First-principles data

We ran r²SCAN+rVV10 on K35F37 [P-1] and found that its formation energy from the elements is -2.9 eV/atom. When MnNaS2 [C2/m] is calculated with DFT-r2SCAN, the formation energy from the elements is -1.1 eV/atom. In experiments on FeCl2 (R-3m), the ordered moment is 4.2 μB (for Fe, 4.2 K). In experiments on FeCl2 (phase not stated), the saturation magnetisation is 0.758 T (single crystal, along c, 1.3 K, field-induced saturation of a metamagnet). When iron(II) chloride (FeCl2) [C2/m] is calculated with r²SCAN+U+rVV10, the largest site-resolved magnetic moment is 3.62 Bohr magnetons, the saturation magnetic polarisation J_s is 0.00 T and the magnetic energy difference ΔE = E_other − E_FM (lowest-energy other order) is -1 meV per magnetic atom. When LiNiCoF6 [P42nm] is calculated with r²SCAN+U fit to orders, Monte Carlo, the Néel temperature from energy mapping is 95 K. We ran DFT-PBE on Zr3Si2O4 [I4/mmm] and found that its calculated E_g is 0.0 eV. When Cu2BaTe2 [I4/mmm] is calculated with DFT-r2SCAN, the formation energy from the elements is -0.8 eV/atom. When MnPtGe [P63/mmc] is calculated with DFT-r2SCAN, the volume is 16 Å^3/atom. We ran DFT-r2SCAN on AgLiF4 [C2/c] and found that its calculated minimum direct band gap is 1.87 eV. We ran DFT-r2SCAN on Mn4NaP3 [P4/mmm] and found that its formation energy from the elements is -0.6 eV/atom. As measured, KIO3 (P1) has an optical gap of 4.02 eV (single crystal, 298 K, optical absorption edge). When potassium iodate (KIO3) [R3c] is calculated with an optimally tuned hybrid with spin-orbit coupling, the calculated E_g is 4.9 eV. In experiments on Ni3Fe (Cu3Au type, Pm-3m), the saturation moment per atom is 1.2 μB (ordered, approximate). We ran DFT-r2SCAN on Ni3Fe [I4/mmm] and found that its magnetic moment is 1.3 μB per atom. When Cd3Te2Cl2 [I2_13] is calculated with DFT-HSE06, the calculated E_g is 2.5 eV. We ran DFT-r2SCAN on K2C3O7 [C2] and found that its density ρ is 2.07 g/cm³ and its cohesion energy is 5.33 eV/atom. When Fe2NiBa3O9 [P6_3/mmc] is calculated with DFT-r2SCAN, the largest site-resolved magnetic moment is 2.34 Bohr magnetons, the saturation magnetic polarisation J_s is 0.00 T and the magnetic energy difference ΔE = E_other − E_FM (lowest-energy other order) is -9 meV per magnetic atom. When MgNa2Se2 [Pbcn] is calculated with r²SCAN+rVV10, the volume is 25 Å^3/atom. We ran DFT-r2SCAN on InMgLa [P-62m] and found that its magnetic moment is 0.0 μB per atom. We ran DFT-PBE on IrTiY [P4/nmm] and found that its magnetic moment is 0.0 μB per atom. As measured, MnO2 (P42/mnm) has a volume of 9.24 Å³/atom (diffraction). We ran r²SCAN+U+rVV10 on 1T-MnO2 [P-3m1] and found that its volume is 10 Å^3/atom. When GaRhY [Pnma] is calculated with DFT-PBE, the formation energy from the elements is -0.9 eV/atom. When PbIrNa [P4/nmm] is calculated with DFT-r2SCAN, the density ρ is 10.17 g/cm³, the formation energy ΔE_cp relative to the most competing phases is 131 meV atom⁻¹, the cohesion energy is 3.72 eV/atom and the total DOS at the Fermi energy is 0.17 per eV per atom. As measured, MnP4 (monoclinic 8-layer (8L), C2/c) has a band gap of 0.28 eV (single crystal, thermal gap, twice the resistivity activation energy, resistivity vs temperature). When 2-manganese tetraphosphide [P-1] is calculated with DFT-PBE, the calculated minimum direct band gap is 0.55 eV. When Na2LiNbO4 [P21] is calculated with DFT-r2SCAN, the formation energy ΔE_cp relative to the most competing phases is 50 meV atom⁻¹. We ran DFT-r2SCAN on MnNa2P2 [Ibam] and found that its density ρ is 2.57 g/cm³, its formation energy ΔE_cp relative to the most competing phases is 164 meV atom⁻¹, its cohesion energy is 2.90 eV/atom and its total DOS at the Fermi energy is 0.45 per eV per atom. We ran r²SCAN+rVV10 on CuCs2AsSe4 [Fddd] and found that its density ρ is 4.64 g/cm³, its formation energy ΔE_cp relative to the most competing phases is 38 meV atom⁻¹ and its cohesion energy is 3.17 eV/atom.